Relaxed structures from a DFT study of interstitial C in LaAlO3 (R-3c)

They can include metastable forms and reference structures, such as a clean host or a free molecule. Learned potentials proposed many of the starting structures, and made any amorphous part.

A periodic cell (Al40CLa40O120, charge +2), relaxed in r2SCAN:
201
Lattice="-2.6844 -4.6495 13.1107 8.0532 7.7492 8.7405 -13.4219 1.5498 4.3702" pbc="T T T"
O -1.308 2.19 3.23
La -5.367 -0.003 3.288
O -2.859 -0.009 3.275
La -0.006 -0.001 3.278
O 1.379 2.459 3.33
Al -13.418 1.55 4.372
Al -8.05 1.537 4.375
Al -2.682 1.534 4.375
O -6.74 0.632 5.409
O -1.374 0.645 5.419
La -2.651 -1.551 5.46
O -9.423 0.849 5.497
O -4.055 0.867 5.515
O 1.307 0.884 5.498
O -7.903 3.052 5.497
La -5.363 3.089 5.465
O -2.503 3.077 5.474
La 0.002 3.093 5.468
O 2.861 3.099 5.469
Al 2.683 4.66 6.537
Al -10.757 0.01 6.565
Al -5.376 0.011 6.552
Al -0.001 0.001 6.56
Al -2.674 4.634 6.557
O -6.704 -0.903 7.597
O -1.302 -0.868 7.625
O -5.56 1.55 7.639
O -10.917 1.577 7.62
La -2.679 1.555 7.649
O -0.161 1.558 7.644
O -9.366 3.778 7.621
O -3.997 3.75 7.603
O 1.398 3.757 7.629
O 4.092 4.039 7.649
O -4 -0.654 7.727
O -9.388 -0.611 7.726
La -8.065 1.55 7.67
O -6.691 4.003 7.727
O -1.303 3.991 7.702
La 5.372 6.21 7.656
Al -10.743 3.096 8.741
Al -5.368 3.095 8.742
Al 0.005 3.097 8.74
Al -2.624 -1.515 8.775
O -1.366 -2.446 9.805
La -10.75 0.005 9.848
O -7.872 -0.007 9.843
La 0.024 -0.008 9.837
O -9.436 2.193 9.787
O -4.061 2.177 9.776
O 1.293 2.198 9.805
La -8.049 4.622 9.848
O -5.182 4.633 9.848
La -2.683 4.646 9.838
La 2.688 4.656 9.799
O -1.364 6.852 9.789
O 4.017 6.855 9.762
O -4.045 -2.198 9.885
O -13.279 -0.01 9.852
La -5.383 0.049 9.877
O -2.484 0 9.865
O -6.746 2.435 9.881
O -1.373 2.447 9.885
O 0.178 4.636 9.859
O 1.343 7.044 9.925
O 6.689 7.09 9.881
Al -5.373 -3.106 10.944
Al -8.061 1.541 10.929
Al -2.681 1.552 10.928
Al -5.367 6.186 10.936
Al 5.371 6.202 10.915
Al -0.005 6.178 10.952
O 4.037 5.325 11.925
O -10.927 -1.56 12.037
La -2.675 -1.564 12.027
O -0.171 -1.55 12.03
La -8.062 -1.546 12.03
O -5.546 -1.547 11.996
O -9.357 0.638 11.976
O -3.981 0.649 11.988
O 1.406 0.63 11.97
La -10.748 3.098 12.009
O -8.241 3.102 12.01
La -5.381 3.105 12.025
O -2.889 3.105 11.993
La -0.012 3.085 11.97
O -6.659 5.284 11.995
O -1.338 5.312 11.975
La -2.693 7.744 12.014
O -0.162 7.737 12.021
O -5.548 7.754 12.008
O -3.996 -3.752 12.067
O -12.042 0.892 12.054
O -6.671 0.895 12.058
O -1.288 0.922 12.093
O 2.5 3.081 12.065
O -3.997 5.566 12.07
O 1.32 5.466 12.19
Al -10.741 -0.008 13.105
Al -5.378 -0.021 13.106
Al 0.015 0.003 13.12
Al -8.056 4.651 13.105
Al -2.72 4.652 13.099
Al 2.78 4.66 13.076
O -1.431 3.742 14.095
O 4.048 3.789 14.123
O -7.89 -3.123 14.222
La -5.365 -3.109 14.212
O -2.495 -3.098 14.206
O -9.434 -0.909 14.167
O -4.049 -0.903 14.15
O -6.739 -0.692 14.227
O -10.571 1.549 14.178
La -8.045 1.532 14.193
O -5.21 1.527 14.205
La -2.757 1.495 14.176
O -6.778 3.729 14.179
O -9.466 4.032 14.218
O -4.095 3.984 14.227
O -7.873 6.195 14.2
La -5.376 6.206 14.191
O -2.535 6.184 14.236
O 2.863 6.161 14.235
La -0.059 6.277 14.223
O -4.059 8.397 14.151
O -12.11 -0.658 14.259
O -1.356 -0.637 14.262
O 0.204 1.615 14.27
O 1.293 3.971 14.538
C 1.798 2.899 15.153
Al -13.423 -1.554 15.302
Al -8.04 -1.571 15.293
Al -2.681 -1.559 15.301
Al -10.734 3.099 15.251
Al -5.373 3.085 15.295
Al -0.363 3.152 15.349
La -10.725 -0.085 16.334
O -9.275 2.401 16.32
O -14.725 -2.448 16.352
O -9.366 -2.439 16.357
O -12.042 -2.217 16.434
O -6.675 -2.229 16.438
La -0.005 -0.053 16.391
O -8.177 -0.023 16.355
La -5.359 -0.032 16.388
O -2.879 -0.014 16.39
O -1.338 2.142 16.393
O -6.632 2.192 16.361
O -3.987 2.448 16.43
O 1.323 2.707 16.379
La -8.024 4.653 16.37
O -5.532 4.657 16.38
La -2.819 4.699 16.43
O -0.38 4.674 16.391
O 5.253 4.675 16.398
O -4.022 6.887 16.364
O -6.702 7.085 16.445
La 2.863 4.883 16.548
Al -7.962 1.484 17.443
Al -2.709 1.533 17.499
Al 2.776 1.515 17.514
Al -5.394 6.206 17.495
Al -0.04 6.199 17.491
La -10.531 2.78 18.34
O -12.076 0.646 18.514
O -6.703 0.631 18.518
O -1.397 0.634 18.544
O 1.266 0.961 18.51
O -4.069 5.311 18.537
O 1.304 5.283 18.5
La -13.413 -1.564 18.568
O -9.335 0.736 18.593
O -4.06 0.889 18.628
O -7.913 3.043 18.564
La -5.375 3.087 18.588
O -2.525 3.101 18.592
O 2.861 3.095 18.562
O -6.739 5.504 18.614
La -0.051 3.137 18.654
O -1.382 5.558 18.669
Al -10.731 -0.042 19.68
Al -8.074 4.634 19.659
Al -2.701 4.652 19.687
O -10.907 1.603 20.713
O -0.169 1.561 20.742
O -3.998 3.751 20.722
O 1.362 3.765 20.71
La -8.026 1.529 20.769
O -5.537 1.54 20.761
La -2.7 1.538 20.766
O -9.322 3.758 20.773
O -6.673 3.978 20.786
O -1.318 3.974 20.825
La -5.382 6.186 20.759
Al -5.366 3.093 21.851
Al 0.005 3.091 21.871
O -9.44 2.156 22.927
La -8.018 4.637 22.949
O -5.206 4.642 22.949
La -2.687 4.619 22.941
O -6.752 2.436 22.979

A periodic cell (Al16CLa16O48, charge +2), relaxed in r2SCAN with forces of up to 0.26 eV/Å left:
81
Lattice="-5.3688 3.0997 8.7405 -5.3688 -3.0997 -8.7405 0 -6.1993 8.7405" pbc="T T T"
La -5.376 -3.118 -5.512
Al -8.043 -1.561 -4.367
O -6.586 -2.415 -3.381
O -3.75 -2.276 -3.337
O -5.159 -4.656 -3.233
Al -5.408 -3.173 -2.103
O -6.754 -3.94 -1.154
O -5.429 -1.541 -1.168
La -5.378 -6.214 -1.066
La -8.028 -1.567 -1.082
O -4.097 -3.816 -0.94
La -2.679 -1.404 -0.749
Al -8.039 -4.657 0.004
Al -10.715 -0.016 -0.016
O -6.68 -5.532 0.988
O -9.391 -0.941 0.951
O -5.193 -7.78 1.1
La -5.373 -3.129 1.113
O -2.524 -3.09 1.144
O -6.691 -0.753 1.1
O -4.048 -0.832 1.118
O -3.985 -5.37 1.16
O -7.884 -3.15 1.153
O -1.316 -0.704 1.197
Al -5.365 -6.191 2.163
Al -8.049 -1.541 2.169
Al -2.669 -1.546 2.271
O -8.227 0.11 3.107
O -6.741 -7.026 3.189
La -8.048 -4.69 3.235
O -5.533 -4.604 3.226
La -2.674 -4.584 3.247
O -9.396 -2.368 3.234
O -4.029 -2.381 3.241
La -5.329 -0.027 3.206
O -2.816 0.011 3.296
O -4.107 -6.818 3.356
O -6.716 -2.196 3.372
O -1.351 -2.223 3.402
Al -5.348 -3.093 4.362
Al -0.001 -3.098 4.368
O -6.912 0.68 5.259
O -2.508 -6.193 5.392
O -9.354 -4.012 5.356
O -4.002 -3.953 5.378
O -7.891 -6.263 5.495
La -5.386 -6.141 5.466
O -6.662 -3.895 5.516
La -8.053 -1.916 5.456
La -2.683 -1.573 5.478
O -5.248 -1.541 5.485
O -4.068 0.831 5.517
O -1.288 -3.8 5.555
C -7.996 0.478 5.978
Al -2.671 -4.66 6.538
Al -8.049 -4.736 6.559
Al -5.298 -0.066 6.648
O -9.413 -5.524 7.564
O -4.033 -5.497 7.579
O -8.204 -3.134 7.608
O -2.825 -3.094 7.627
O -6.624 -0.934 7.638
O -5.576 1.54 7.575
O -6.719 -5.364 7.714
La -5.342 -3.114 7.676
O -1.366 -5.35 7.75
O -3.984 -0.67 7.752
Al -5.378 -6.2 8.725
Al -8.04 -1.543 8.727
La -8.04 -4.641 9.737
O -6.699 -2.428 9.747
O -5.214 -4.664 9.827
La -5.345 -0.037 9.842
La -2.679 -4.597 9.854
O -3.994 -2.279 9.89
Al -5.36 -3.091 10.904
O -6.674 -3.92 11.889
O -5.51 -1.515 11.98
O -4.035 -3.782 12.093
Al -8.056 -4.47 12.809
La -5.354 -3.072 14.198

A periodic cell (Al16CLa16O48, charge +4), relaxed in r2SCAN with forces of up to 0.17 eV/Å left:
81
Lattice="-5.3688 3.0997 8.7405 -5.3688 -3.0997 -8.7405 0 -6.1993 8.7405" pbc="T T T"
La -5.432 -3.145 -5.409
Al -2.845 -1.608 -4.287
O -6.612 -2.282 -3.361
O -5.379 -4.673 -3.237
O -3.908 -2.463 -3.099
Al -5.392 -3.122 -2.147
O -6.874 -3.801 -1.172
La -5.422 -6.229 -1.13
La -8.055 -1.632 -1.144
O -5.387 -1.552 -1.087
La -2.717 -1.495 -1.074
O -4.263 -3.995 -0.893
Al -2.71 -4.489 -0.211
Al -8.03 -4.67 0.029
Al -5.36 -0.006 0.017
Al -0.053 -0.029 -0.009
O -6.393 -5.363 0.985
O -9.368 -0.871 0.998
O -3.959 -0.75 1.037
O -5.299 -7.755 1.13
O -8.035 -3.158 1.15
La -5.424 -3.051 1.109
O -2.669 -3.146 1.097
O -6.664 -0.843 1.155
O -1.274 -0.821 1.17
O -3.284 -5.627 1.371
Al -8.059 -1.611 2.218
Al -2.694 -1.55 2.186
Al -5.465 -6.291 2.321
O -6.93 -6.898 3.192
O -9.484 -2.264 3.242
O -8.068 0.057 3.226
O -5.306 -4.654 3.264
La -8.037 -4.627 3.34
O -4.112 -2.281 3.257
La -5.347 -0.07 3.303
O -2.709 0.006 3.278
O -6.809 -2.372 3.365
O -1.429 -2.344 3.377
O -4.248 -7.088 3.474
La -2.794 -4.342 3.623
Al -10.733 -3.11 4.382
Al -5.426 -3.075 4.396
Al -2.721 1.537 4.395
O -6.581 0.952 5.202
O -2.686 -6.184 5.419
O -9.329 -3.85 5.404
La -8.082 -1.585 5.419
O -8.069 -6.223 5.499
La -5.436 -6.226 5.524
O -6.649 -3.945 5.515
O -1.29 -3.927 5.539
O -4.007 -3.774 5.514
O -5.427 -1.537 5.476
La -2.685 -1.476 5.526
O -3.913 0.669 5.593
Al -5.399 0.013 6.543
Al -2.685 -4.657 6.622
Al -8.063 -4.643 6.557
O -6.894 -0.619 7.459
O -9.481 -5.398 7.61
O -4.101 -5.398 7.599
La -5.317 -3.151 7.562
O -5.421 1.56 7.613
O -6.784 -5.469 7.714
O -1.436 -5.473 7.738
O -8.052 -3.051 7.656
O -2.663 -3.11 7.688
O -4.199 -0.867 7.8
La -8.157 -5.089 9.664
O -6.521 -2.23 9.671
La -2.659 -4.712 9.83
O -5.36 -4.629 9.876
La -5.325 0.1 9.851
O -3.777 -2.445 9.978
C -7.426 -2.75 10.417
Al -5.096 -3.117 10.952
O -7.044 -3.446 11.426
O -5.371 -1.565 11.97
O -4.251 -3.998 12.227
La -5.351 -3.089 14.278

A periodic cell (Al40CLa40O120, charge +4), relaxed in r2SCAN:
201
Lattice="-2.6844 -4.6495 13.1107 8.0532 7.7492 8.7405 -13.4219 1.5498 4.3702" pbc="T T T"
O -2.76 0.011 3.245
La -5.358 0.006 3.311
La 0.014 0.008 3.269
O 1.261 2.343 3.393
Al -13.417 1.547 4.379
Al -8.042 1.547 4.377
Al -2.675 1.552 4.375
O -11.946 0.799 5.32
O -6.573 0.816 5.33
O -1.225 0.79 5.332
La -2.655 -1.52 5.449
O -7.972 3.103 5.456
La -5.355 3.11 5.477
O -2.615 3.105 5.455
La -0.003 3.09 5.451
O 2.788 3.056 5.49
O -9.256 0.734 5.614
O -3.899 0.748 5.574
Al -5.349 0.014 6.544
Al -10.745 0.003 6.556
Al -0.002 0.008 6.553
Al 2.697 4.582 6.567
O -6.818 -0.709 7.47
O -1.448 -0.726 7.527
O -9.477 3.889 7.536
O -4.119 3.907 7.54
O -10.815 1.563 7.631
La -8.031 1.63 7.618
O -5.417 1.56 7.646
La -2.659 1.567 7.636
O -0.042 1.559 7.636
O 1.258 3.914 7.553
La 5.414 6.119 7.636
O -1.432 3.85 7.743
O -4.15 -0.813 7.776
O -6.801 3.858 7.75
O 3.932 3.878 7.767
Al -8.058 -1.392 8.521
Al -2.66 -1.534 8.731
Al -10.729 3.093 8.741
Al -5.353 3.119 8.734
Al 0.005 3.101 8.739
O 4.172 7.119 9.549
O -6.534 -2.282 9.663
O -1.201 -2.277 9.696
O -9.279 2.313 9.705
O -3.924 2.336 9.719
O 1.45 2.372 9.732
O -1.214 7.016 9.708
O -7.962 -0.054 9.837
O -13.339 -0.018 9.845
O -2.617 0.012 9.832
La 0.001 0.022 9.833
La -5.297 0.125 9.834
La -8.04 4.646 9.82
O -5.296 4.649 9.838
La -2.682 4.643 9.833
La 2.678 4.619 9.835
O 0.054 4.653 9.827
O -3.833 -2.364 9.942
La -10.789 0.081 9.852
O -11.97 2.294 9.94
O -6.598 2.303 9.931
O -1.23 2.301 9.932
O -3.909 6.938 9.945
O 1.477 6.903 10.005
O 6.852 6.927 9.966
Al -5.091 -3.095 10.936
Al -8.04 1.582 10.908
Al -2.664 1.567 10.923
Al 2.682 1.559 10.927
Al -5.353 6.199 10.921
Al -0.004 6.189 10.925
Al 5.381 6.215 10.903
O 3.894 5.495 11.835
O -9.479 0.829 11.948
O -4.113 0.812 11.912
O 1.255 0.816 11.918
O -6.808 5.459 11.904
O -1.449 5.46 11.906
O -5.445 -1.559 11.965
La -13.44 -1.525 12.027
O -10.678 -1.545 11.975
La -2.601 -1.505 12.038
O -0.038 -1.536 11.996
La -10.731 3.11 12.033
O -8.117 3.129 11.998
La -5.353 3.123 12.028
O -2.742 3.11 12.008
La 0.008 3.09 12.003
O 2.649 3.111 12.01
La -2.686 7.738 12.02
O -0.068 7.745 12.024
O -5.433 7.766 11.998
O -12.179 0.741 12.117
O -6.791 0.809 12.142
O -1.431 0.757 12.118
O -4.129 5.412 12.139
O 1.219 5.377 12.139
La -8.115 -1.204 12.35
Al -10.78 0.035 13.134
Al -5.333 0.019 13.109
Al 0.021 0.011 13.095
Al -8.047 4.662 13.104
Al -2.677 4.652 13.099
Al 2.699 4.66 13.077
O -7.975 -3.061 14.115
O -3.929 -0.778 14.067
O -6.609 3.903 14.101
O -1.226 3.891 14.089
O 4.17 3.939 14.079
La 0 6.198 14.12
O -2.61 -3.113 14.223
O -9.335 -0.668 14.209
O -5.28 1.55 14.22
La -2.675 1.546 14.185
O 0.068 1.547 14.198
La 2.694 1.534 14.181
O -10.711 1.575 14.197
O -7.992 6.223 14.189
La -5.362 6.212 14.202
O -2.6 6.191 14.22
O 2.773 6.205 14.181
La -10.783 -3.103 14.256
La -5.343 -3.069 14.277
O -11.968 -0.834 14.287
O -6.629 -0.771 14.305
O -1.242 -0.806 14.281
La -8.052 1.667 14.269
O -3.914 3.845 14.301
O -9.285 3.861 14.305
O 1.479 3.852 14.31
Al -13.426 -1.543 15.29
Al -2.686 -1.55 15.289
Al -5.355 3.106 15.296
Al 0.022 3.11 15.259
Al -8.053 -1.543 15.36
O -14.909 -2.26 16.266
O -9.495 -2.317 16.264
O -4.124 -2.296 16.283
La 0.03 -0.106 16.295
O -2.786 0.012 16.339
O -1.422 2.322 16.285
O -6.799 2.365 16.29
O 3.925 2.384 16.263
La -2.716 4.62 16.324
La 2.786 4.614 16.253
O -4.161 7.026 16.255
La -10.732 0.006 16.389
O -8.086 -0.005 16.424
La -5.373 0.013 16.392
La -8.038 4.675 16.389
O -5.394 4.66 16.394
O -0.061 4.685 16.404
O 5.346 4.66 16.36
O -12.193 -2.358 16.507
O -6.806 -2.355 16.487
O -9.481 2.288 16.469
O -4.119 2.327 16.503
O 1.271 2.289 16.453
O -6.841 6.938 16.523
O -1.539 6.92 16.583
Al -2.737 1.514 17.445
Al 2.722 1.549 17.458
Al -8.049 1.554 17.491
Al -5.34 6.206 17.473
O -1.278 0.674 18.424
La -0.094 2.656 18.36
O -3.712 5.478 18.435
O -11.98 0.798 18.472
O -6.601 0.818 18.477
La -13.422 -1.572 18.555
O 1.435 0.726 18.642
O -7.989 3.115 18.562
La -5.4 3.08 18.564
O -2.55 3.115 18.577
O 2.743 3.125 18.611
O -9.289 0.763 18.675
O -3.927 0.765 18.673
O -6.519 5.366 18.696
O -0.612 5.228 18.864
C 0.613 4.977 19.162
Al -10.716 0.009 19.651
Al -5.365 0.001 19.663
Al -8.016 4.647 19.651
Al -2.761 4.564 19.781
O 0.994 4.268 20.165
O -4.211 3.933 20.637
La -8.04 1.541 20.749
O -10.782 1.551 20.745
O -0.04 1.62 20.684
O -5.412 1.545 20.763
La -2.727 1.495 20.772
O -6.839 3.824 20.88
O -1.558 3.782 20.954
O 3.842 3.81 20.956
Al -5.375 3.088 21.852
Al -0.143 3.061 21.911
O -9.285 2.352 22.821
La -7.984 4.611 22.915
O -5.327 4.64 22.957

A periodic cell (Al16CLa16O48, atomic moments summing to 1.3 μB), relaxed in r2SCAN with forces of up to 0.12 eV/Å left:
81
Lattice="-5.3688 3.0997 8.7405 -5.3688 -3.0997 -8.7405 0 -6.1993 8.7405" pbc="T T T"
La -5.34 -3.089 -5.495
O -5.372 -4.549 -3.436
O -4.049 -2.219 -3.281
O -6.743 -2.264 -3.185
Al -5.339 -3.091 -2.211
O -3.986 -3.937 -1.214
La -2.653 -1.525 -1.158
La -5.364 -6.203 -1.121
O -6.655 -3.985 -1.132
La -8.038 -1.532 -1.109
O -5.364 -1.631 -1.004
Al -8.046 -4.651 0.001
O -2.534 -2.928 0.815
O -5.281 -7.607 0.916
O -8.027 -3.005 0.95
La -5.419 -3.115 0.989
O -6.694 -0.681 1.12
O -3.962 -0.588 1.102
O -1.299 -0.539 1.069
O -6.731 -5.343 1.183
O -4.037 -5.222 1.154
O -9.397 -0.713 1.161
Al -2.536 -1.436 2.006
Al -5.345 -6.174 2.183
Al -8.025 -1.564 2.185
C -4.059 -2.319 2.881
O -3.95 -7.037 3.148
O -1.227 -2.354 3.057
O -6.638 -7.119 3.213
La -2.576 -4.792 3.212
O -9.333 -2.459 3.246
O -6.683 -2.431 3.214
La -5.338 -0.002 3.235
La -8.045 -4.646 3.272
O -8.041 -0.092 3.374
O -2.633 -0.098 3.387
O -5.415 -4.765 3.467
O -3.711 -2.856 4.003
Al -8.028 -7.75 4.34
Al -0.031 -3.095 4.337
Al -8.032 1.537 4.343
Al -5.487 -3.201 4.529
O -8.034 -6.11 5.315
O -2.656 -6.117 5.312
O -5.356 -1.48 5.317
O -1.485 -3.709 5.424
La -8.066 -1.536 5.439
La -5.352 -6.227 5.484
O -6.904 -3.715 5.506
O -6.727 0.838 5.514
O -4.041 0.88 5.478
O -9.525 -3.842 5.58
La -2.608 -1.449 5.557
O -4.348 -4.02 5.837
Al -2.711 -4.644 6.542
Al -5.364 -0.016 6.521
Al -8.077 -4.652 6.555
O -6.64 -5.477 7.541
O -1.228 -5.433 7.479
O -6.669 -0.931 7.542
O -9.304 -5.588 7.598
O -3.975 -0.816 7.563
O -3.881 -5.609 7.651
La -5.396 -3.084 7.69
O -5.376 1.461 7.744
O -8.107 -3.208 7.805
O -2.676 -3.172 7.762
Al -10.694 -6.168 8.695
Al -5.314 -6.188 8.719
Al -8.043 -1.523 8.708
O -5.356 -4.545 9.692
La -8.032 -4.675 9.808
La -2.667 -4.614 9.799
La -5.331 0.002 9.796
O -6.718 -2.248 9.891
O -4.04 -2.201 9.868
Al -5.332 -3.107 10.907
O -3.966 -3.949 11.904
O -6.661 -3.982 11.95
O -5.371 -1.656 12.135
La -5.343 -3.111 14.19

A periodic cell (Al16CLa16O48, atomic moments summing to 1.3 μB), relaxed in r2SCAN with forces of up to 0.12 eV/Å left:
81
Lattice="-5.3688 3.0997 8.7405 -5.3688 -3.0997 -8.7405 0 -6.1993 8.7405" pbc="T T T"
La -5.386 -3.099 -5.475
O -6.653 -2.38 -3.413
O -3.992 -2.544 -3.304
O -5.452 -4.812 -3.119
Al -5.417 -3.138 -2.177
O -5.382 -1.482 -1.217
O -6.853 -3.686 -1.052
La -2.712 -1.577 -1.075
La -8.078 -1.528 -1.081
La -5.227 -6.22 -1.035
O -4.138 -3.865 -0.965
Al -2.696 -4.637 0.01
Al -0.041 -0.006 -0.015
Al -8.109 -4.477 0.156
O -6.641 -5.443 0.949
O -9.352 -0.83 0.971
O -3.97 -0.8 0.971
O -3.959 -5.545 1.105
La -5.386 -3.089 1.1
O -6.638 -0.867 1.112
O -1.295 -0.87 1.12
O -5.365 -7.817 1.176
O -2.702 -3.16 1.181
O -8.007 -3.122 1.319
Al -5.397 -6.193 2.183
Al -8.067 -1.522 2.218
Al -2.709 -1.542 2.173
O -5.427 -4.558 3.149
O -8.082 0.104 3.129
O -6.811 -6.869 3.242
La -2.686 -4.666 3.238
O -2.727 0.064 3.19
La -8.076 -4.651 3.314
O -9.487 -2.158 3.321
O -4.126 -2.204 3.254
La -5.389 0.003 3.256
O -4.129 -6.943 3.393
O -1.444 -2.297 3.385
O -6.784 -2.224 3.46
Al -5.362 -3.111 4.386
Al -0.03 -3.145 4.371
Al -8.075 1.501 4.357
O -1.247 -4.342 5.19
O -3.935 -4.007 5.278
La -2.729 -1.45 5.349
O -6.643 0.653 5.301
O -9.325 -3.918 5.362
La -5.379 -6.218 5.456
O -6.633 -3.988 5.497
La -8.078 -1.559 5.456
O -3.961 0.681 5.503
O -2.733 -6.446 5.589
O -8.031 -6.277 5.555
O -5.287 -1.654 5.63
Al -2.651 -4.846 6.394
Al -8.059 -4.673 6.547
Al -5.389 -0.005 6.583
O -2.087 -3.141 6.908
O -5.471 1.644 7.517
O -4.103 -5.351 7.571
O -9.461 -5.345 7.639
O -8.081 -3.041 7.557
O -6.823 -0.685 7.623
O -1.453 -5.409 7.75
La -5.488 -3.119 7.669
C -3.042 -2.927 7.746
O -6.799 -5.393 7.767
O -4.148 -0.553 7.904
Al -5.366 -6.197 8.717
O -6.668 -2.353 9.734
La -8.061 -4.665 9.844
La -2.715 -4.628 9.833
O -5.344 -4.691 9.905
La -5.408 0.026 9.874
O -3.944 -2.351 9.986
Al -5.366 -3.071 10.937
O -5.322 -1.427 11.844
O -6.792 -3.764 12.001
O -4.118 -3.867 12.142
Al -2.691 -4.642 13.102
La -5.35 -3.176 14.186

A periodic cell (Al16CLa16O48, charge -2), relaxed in r2SCAN with forces of up to 0.13 eV/Å left:
81
Lattice="-5.3688 3.0997 8.7405 -5.3688 -3.0997 -8.7405 0 -6.1993 8.7405" pbc="T T T"
La -5.391 -3.096 -5.449
O -6.736 -2.411 -3.344
O -5.311 -4.661 -3.211
O -4.055 -2.269 -3.208
Al -5.431 -3.067 -2.147
La -5.405 -6.155 -1.066
O -6.778 -3.896 -1.109
La -2.646 -1.634 -1.078
La -8.095 -1.496 -1.081
O -5.57 -1.476 -1.136
O -4.222 -3.782 -0.926
Al -5.375 -9.256 0.005
Al -5.384 0.005 0.015
Al -2.781 -4.667 0.086
O -4.067 -0.884 1.027
O -6.789 -5.537 1.053
La -5.411 -3.08 1.113
O -9.432 -0.855 1.061
O -6.761 -0.693 1.127
O -1.376 -0.684 1.121
O -5.242 -7.753 1.154
O -4.124 -5.332 1.182
O -7.965 -3.11 1.155
O -2.557 -3.114 1.16
Al -5.411 -6.188 2.221
Al -2.717 -1.566 2.182
Al -8.081 -1.534 2.21
O -4.013 -2.581 3.083
O -6.699 -7.083 3.248
O -2.862 0.02 3.246
O -5.595 -4.659 3.297
La -8.066 -4.595 3.311
La -2.698 -4.637 3.286
O -9.39 -2.354 3.305
O -6.713 -2.199 3.334
O -1.336 -2.179 3.348
La -5.396 0.02 3.285
O -8.221 0.055 3.261
O -4.017 -6.847 3.373
Al -5.348 -3.06 4.348
Al -8.057 -7.709 4.379
Al -2.686 -7.731 4.414
Al -0.027 -3.084 4.376
O -4.825 -1.389 5.023
O -9.432 -3.963 5.418
O -4.057 -3.971 5.405
O -6.721 0.713 5.425
O -7.868 -6.16 5.503
O -2.578 -6.204 5.537
La -5.372 -6.143 5.491
O -6.722 -3.765 5.496
O -1.375 -3.805 5.503
La -8.169 -1.511 5.483
La -2.647 -1.538 5.474
O -4.027 1.006 5.513
Al -5.31 0.088 6.511
Al -8.055 -4.591 6.578
Al -2.716 -4.63 6.58
O -6.274 -1.449 6.667
O -9.374 -5.434 7.647
O -4.051 -5.439 7.647
O -2.842 -3.056 7.638
O -5.418 1.721 7.562
O -1.34 -5.248 7.741
O -8.285 -3.075 7.673
O -3.994 -0.594 7.667
O -6.718 -5.269 7.755
La -5.393 -3.123 7.796
C -6.773 -0.72 7.815
Al -2.732 -1.518 8.743
La -2.707 -4.658 9.848
O -4.125 -2.225 9.844
La -5.416 0.006 9.781
La -8.085 -4.654 9.87
O -5.224 -4.677 9.92
O -6.875 -2.567 9.957
Al -5.397 -3.091 10.987
O -5.524 -1.502 12.007
O -6.657 -3.952 12.093
O -3.975 -3.693 12.073
La -5.396 -3.064 14.232
